We ran PET-OMat-S (machine-learned potential) on NpSbS (P4/nmm) and found that its volume per atom is 24 Å3/atom.
When rhombohedral KTlI₂ (R3̄m) (under an applied pressure of 4 GPa) is calculated with vdW-DF-cx, the volume per atom is 36 Å3/atom.
When tetragonal In₂ScPd₃ (P4/mmm) is calculated with r²SCAN, the volume per atom is 18 Å3/atom.
We ran PET-MAD-S 1.6 (machine-learned potential) on Cu3Sn (P63/mmc) (+2.4% biaxial strain in the (11-20) plane) and found that its volume per atom is 14 Å3/atom. In the lab, unstrained Cu3Sn (Cmcm) shows a volume of 14.29 Å³/atom (293 K, diffraction).